LaCoGe (No. 129), without spin polarization | r2SCAN | volume: 20.7 Å³/atom; vs experiment: LaCoGe (P4/nmm): volume 20.60 Å³/atom (diffraction)
Li$_2$Hg$_2$Te$_3$ (No. 166) | optB86b-vdW | net moment: 0.00 μB/atom
Na(H$_2$S)(SeH) (No. 12) | r2SCAN+rVV10 | volume: 22.9 Å³/atom
Ba$_3$YWAs$_5$ (No. 2) | r2SCAN | density: 5.60 g/cm³ | energy above competing phases: 95 meV/atom | cohesive energy: 4.36 eV/atom